Computed values

[PBEsol] trigonal CrMoN2 (P-3m1), (0001) in-plane biaxial strain of +2%: lattice constant a = 2.821 Å, lattice constant c = 5.297 Å, density = 8.003 g/cm³, mean distance to the nearest neighbour = 2.070 Å, shortest distance from Mo to its first shell of neighbours = 2.161 Å, longest distance from Mo to its first shell of neighbours = 2.161 Å
[PBE] ZrTi3Si3Ge (Pm), -0.75% biaxial strain in the (001) plane: lattice constant a = 5.091 Å, lattice constant b = 3.688 Å, lattice constant c = 6.763 Å, density = 5.123 g/cm³, mean distance to the nearest neighbour = 2.533 Å, shortest distance from Ge to its first shell of neighbours = 2.507 Å
[r2SCAN] SnCdSe2, 2D sheet, uniaxial strain εxx = +3%, x ∥ shortest lattice vector: lattice constant a = 4.147 Å, lattice constant b = 11.16 Å, mean distance to the nearest neighbour = 2.637 Å, height between the outermost atoms = 3.319 Å, shortest distance from Se to its first shell of neighbours = 2.606 Å, longest distance from Se to its first shell of neighbours = 2.810 Å
[PBE+D3(BJ)] SiS2 (P21/c), +0.5% biaxial strain in the (100) plane: lattice constant a = 6.152 Å, lattice constant b = 7.749 Å, lattice constant c = 5.854 Å, density = 2.263 g/cm³, mean distance to the nearest neighbour = 2.139 Å, shortest distance from S to its first shell of neighbours = 2.137 Å [expt.: unstrained SiS2 (orthorhombic, Ibam): density 2.04 g/cm³]
[PBEsol] tetragonal Pb4SnSe5 (I4/mmm), (001) in-plane biaxial strain of +1.6%: lattice constant a = 4.361 Å, lattice constant c = 30.29 Å, density = 7.738 g/cm³, mean distance to the nearest neighbour = 3.010 Å, shortest distance from Se to its first shell of neighbours = 2.971 Å, longest distance from Se to its first shell of neighbours = 3.084 Å
[PBEsol] orthorhombic Mg6SnP (Amm2): lattice constant a = 5.001 Å, lattice constant b = 5.915 Å, lattice constant c = 11.69 Å, density = 2.838 g/cm³, mean distance to the nearest neighbour = 2.821 Å
[PBEsol] orthorhombic Hf2ZrAl (Pmm2), (010) in-plane biaxial strain of -1.6%: lattice constant a = 3.046 Å, lattice constant b = 5.029 Å, lattice constant c = 5.208 Å, density = 9.891 g/cm³, mean distance to the nearest neighbour = 2.975 Å, shortest distance from Zr to its first shell of neighbours = 2.977 Å
[PBEsol] tetragonal Li2GaPTe (P4/mmm): lattice constant a = 3.569 Å, lattice constant c = 7.692 Å, density = 4.105 g/cm³, mean distance to the nearest neighbour = 2.549 Å
[PBE+D3(BJ)] trigonal ordered InSe0.5S0.5 (P3m1), under 3 GPa pressure: lattice constant a = 3.880 Å, lattice constant c = 15.69 Å, density = 5.532 g/cm³, mean distance to the nearest neighbour = 2.567 Å, shortest distance from S to its first shell of neighbours = 2.519 Å, longest distance from S to its first shell of neighbours = 2.520 Å
[r2SCAN] ε-titanium hydride, (001) in-plane biaxial strain of +1.6%: lattice constant a = 3.250 Å, lattice constant c = 4.102 Å, density = 3.823 g/cm³, mean distance to the nearest neighbour = 1.922 Å, shortest distance from Ti to its first shell of neighbours = 1.922 Å, longest distance from Ti to its first shell of neighbours = 1.922 Å [expt.: unstrained TiH2 (face-centred tetragonal, I4/mmm): density 3.91 g/cm³; unstrained TiH2 (ε, face-centred tetragonal, I4/mmm): a = 4.44 Å (face-centred tetragonal cell, cathodically formed hydride layer)]
[PBEsol] tetragonal BaFCl (P4/nmm): lattice constant a = 4.341 Å, lattice constant c = 7.158 Å, density = 4.722 g/cm³, mean distance to the nearest neighbour = 2.803 Å, shortest distance from F to its first shell of neighbours = 2.622 Å, longest distance from F to its first shell of neighbours = 2.622 Å [expt.: a = 4.416, c = 7.248 Å (diffraction), density 4.51 g/cm³ (tetragonal, 291 K)]
[PBE] Ta2NbMoCo8 (P3m1), +2.4% biaxial strain in the (0001) plane: lattice constant a = 4.862 Å, lattice constant c = 7.565 Å, density = 10.96 g/cm³, mean distance to the nearest neighbour = 2.486 Å, shortest distance from Nb to its first shell of neighbours = 2.745 Å, longest distance from Nb to its first shell of neighbours = 3.000 Å
[PBE] rhombohedral ordered Ga0.4Al0.6P0.8As0.2 (R3m): lattice constant a = 3.926 Å, lattice constant c = 48.08 Å, density = 3.254 g/cm³, mean distance to the nearest neighbour = 2.393 Å
[PBEsol] orthorhombic Ca3La3Sn2 (Pmmm), (001) in-plane biaxial strain of -3%: lattice constant a = 4.759 Å, lattice constant b = 4.816 Å, lattice constant c = 10.28 Å, density = 5.460 g/cm³, mean distance to the nearest neighbour = 3.386 Å, shortest distance from La to its first shell of neighbours = 3.385 Å
[r2SCAN+D3(BJ)] orthorhombic PAsO4 (Pnma), (100) in-plane biaxial strain of -2%: lattice constant a = 8.459 Å, lattice constant b = 4.933 Å, lattice constant c = 6.973 Å, density = 3.878 g/cm³, mean distance to the nearest neighbour = 1.572 Å, shortest distance from P to its first shell of neighbours = 1.479 Å [expt.: PAsO4 (Pnma): a = 8.431, b = 5.023, c = 7.204 Å (diffraction, on the paper's own axes)]
[PBEsol] monoclinic YSc2In2N5 (Cm), (001) in-plane biaxial strain of -1%: lattice constant a = 10.71 Å, lattice constant b = 3.246 Å, lattice constant c = 7.989 Å, density = 6.494 g/cm³, mean distance to the nearest neighbour = 2.260 Å, shortest distance from Y to its first shell of neighbours = 2.316 Å
[r2SCAN] trigonal LaLuAl2O6 (P-3m1), under 12 GPa pressure: lattice constant a = 3.448 Å, lattice constant c = 11.32 Å, density = 6.612 g/cm³, mean distance to the nearest neighbour = 1.906 Å, shortest distance from Lu to its first shell of neighbours = 2.205 Å, longest distance from Lu to its first shell of neighbours = 2.205 Å
[PBEsol] trigonal PtNiAl3 (P3m1), (11-20) in-plane biaxial strain of -1%: lattice constant a = 4.086 Å, lattice constant c = 4.990 Å, density = 7.639 g/cm³, mean distance to the nearest neighbour = 2.447 Å, shortest distance from Pt to its first shell of neighbours = 2.476 Å, longest distance from Pt to its first shell of neighbours = 2.829 Å
[PBEsol] orthorhombic TiNbCo4 (Pmma): lattice constant a = 4.662 Å, lattice constant b = 4.660 Å, lattice constant c = 6.592 Å, density = 8.733 g/cm³, mean distance to the nearest neighbour = 2.448 Å
[PBEsol] zinc-blende gallium antimonide (F-43m): lattice constant a = 6.112 Å, density = 5.571 g/cm³, mean distance to the nearest neighbour = 2.646 Å, shortest distance from Sb to its first shell of neighbours = 2.646 Å, longest distance from Sb to its first shell of neighbours = 2.646 Å [expt.: a = 6.096 Å (zincblende, 298 K), density 5610 kg/m³ (zincblende, 298 K)]
[PBEsol] La2O2Se (P-3m1): lattice constant a = 4.050 Å, lattice constant c = 7.097 Å, density = 6.404 g/cm³, mean distance to the nearest neighbour = 2.534 Å, shortest distance from O to its first shell of neighbours = 2.392 Å, longest distance from O to its first shell of neighbours = 2.420 Å [expt.: a = 4.07, c = 7.124 Å (diffraction)]
[PBE] InAlN2 (Pmn21), -3% biaxial strain in the (001) plane: lattice constant a = 3.223 Å, lattice constant b = 5.722 Å, lattice constant c = 5.447 Å, density = 5.614 g/cm³, mean distance to the nearest neighbour = 1.933 Å, shortest distance from In to its first shell of neighbours = 2.103 Å
[PBE] trigonal MoIr2Si6 (P-3m1), under 5 GPa pressure: lattice constant a = 3.788 Å, lattice constant c = 11.07 Å, density = 7.834 g/cm³, mean distance to the nearest neighbour = 2.455 Å, mean distance from the Ir site to its 8 nearest neighbours = 2.451 Å
[PBEsol] orthorhombic PdAu7 (Cmmm), -1% [100] uniaxial strain: lattice constant a = 5.722 Å, lattice constant b = 16.25 Å, lattice constant c = 2.907 Å, density = 18.24 g/cm³, mean distance to the nearest neighbour = 2.838 Å, shortest distance from Au to its first shell of neighbours = 2.820 Å
[PBEsol] Cd2Zn3S4Se (R3m), -2.4% biaxial strain in the (0001) plane: lattice constant a = 3.838 Å, lattice constant c = 50.02 Å, density = 4.905 g/cm³, mean distance to the nearest neighbour = 2.373 Å, shortest distance from S to its first shell of neighbours = 2.305 Å, longest distance from S to its first shell of neighbours = 2.489 Å
[PBEsol] tetragonal TaVN2 (P4/mmm): lattice constant a = 3.017 Å, lattice constant c = 4.241 Å, density = 11.18 g/cm³, mean distance to the nearest neighbour = 2.121 Å
[r2SCAN] rhombohedral ordered Sn0.5Ge0.5Te (R-3m), (0001) in-plane biaxial strain of -0.8%: lattice constant a = 4.323 Å, lattice constant c = 21.58 Å, density = 6.370 g/cm³, mean distance to the nearest neighbour = 3.041 Å, shortest distance from Ge to its first shell of neighbours = 3.004 Å, longest distance from Ge to its first shell of neighbours = 3.004 Å
[PBEsol] tetragonal ScBa2BiO6 (P4/mmm), (001) in-plane biaxial strain of +3%: lattice constant a = 4.337 Å, lattice constant c = 8.260 Å, density = 6.676 g/cm³, mean distance to the nearest neighbour = 2.264 Å, shortest distance from O to its first shell of neighbours = 2.047 Å, longest distance from O to its first shell of neighbours = 2.168 Å
[r2SCAN] TiVC2 (R-3m): lattice constant a = 2.992 Å, lattice constant c = 14.70 Å, density = 5.370 g/cm³, mean distance to the nearest neighbour = 2.105 Å, shortest distance from Ti to its first shell of neighbours = 2.145 Å, longest distance from Ti to its first shell of neighbours = 2.145 Å
[PBE] Sr2HfTiO6 (Amm2): lattice constant a = 8.001 Å, lattice constant b = 5.765 Å, lattice constant c = 5.819 Å, density = 6.156 g/cm³, mean distance to the nearest neighbour = 2.087 Å, shortest distance from Hf to its first shell of neighbours = 2.026 Å
[PBEsol] tetragonal La3Ti2FeO9 (P4/mmm): lattice constant a = 3.890 Å, lattice constant c = 11.49 Å, density = 6.802 g/cm³, mean distance to the nearest neighbour = 2.065 Å
[PBEsol] TiZr2S6, sheet, +1.2% uniaxial strain in its plane, at right angles to a shortest lattice vector: lattice constant a = 3.547 Å, lattice constant b = 18.65 Å, mean distance to the nearest neighbour = 2.478 Å, height between the outermost atoms = 2.939 Å, shortest distance from S to its first shell of neighbours = 2.426 Å, longest distance from S to its first shell of neighbours = 2.578 Å